Computed values

calcium scandium oxide (Fd-3m, no. 227); HSE; theoretical energy gap: 5.57 eV
B<sub>4</sub>P<sub>2</sub>AsSb (P-4m2, no. 115); MS0; theoretical energy gap: 1.19 eV
Cs<sub>2</sub>LiAlF<sub>6</sub> (P-3m1, no. 164), on the lattice of Cs2LiRhF6; optB88-vdW; theoretical energy gap: 7.09 eV
Cs<sub>2</sub>HgPbCl<sub>6</sub> (Fm-3m, no. 225); r2SCAN50; theoretical energy gap: 4.74 eV
strontium hexafluorogermanate (Fm-3m, no. 225); GGA-PBEsol (remark: doubtful: two programs disagree under PBEsol); theoretical energy gap: 6.16 eV
SiGe (Fmmm, no. 69), -1% biaxial strain in the (001) plane; LMBJ; theoretical energy gap: 0.50 eV; vs expt.: Si0.5Ge0.5 (alloy, amorphous): optical gap = 1.45 eV (film, hydrogenated a-Si,Ge:H, about 50 at.% Ge, glow discharge, Tauc plot)
Hg<sub>3</sub>ZnS<sub>2</sub>Te<sub>2</sub> (Pmm2, no. 25); PBEsol+D3(BJ); theoretical energy gap: 0.00 eV
CuZn<sub>2</sub>Ga (P4/mmm, no. 123); vdW-DF3-opt1; theoretical energy gap: 0.00 eV
NiAs-type TiSe (P63/mmc), +1% biaxial strain in the (11-20) plane; HISS; theoretical energy gap: 0.00 eV
luzonite-type InGa<sub>3</sub>N<sub>4</sub>; HSE; theoretical energy gap: 2.15 eV; vs expt.: InGa3N4 (alloy, P63mc): band gap = 2.55 eV (film, 105 nm, 295 K, optical transmission)
Mg<sub>3</sub>CdS<sub>4</sub> (Cmmm, no. 65); EV93; theoretical energy gap: 2.11 eV
MoPt<sub>2</sub>Ni (P4/mmm, no. 123); HSE; theoretical energy gap: 0.00 eV